Simulation summary

| formula | space group | expt. | method | mean atomic volume [Å³ per atom] |
|---|---|---|---|---|
| tetragonal silicon disulfide | - | volume 21.34 Å³/atom (diffraction) | revPBE | 24 |
| Ti4Al3Si5 | Cm | - | MACE-MPA-0 (machine-learned potential) | 15 |
| In2BiTe3 | P-3m1 | - | GGA-PBEsol | 31 |
| ordered Sr0.375Ca0.625 | I4/mmm | - | GGA-PBE | 47 |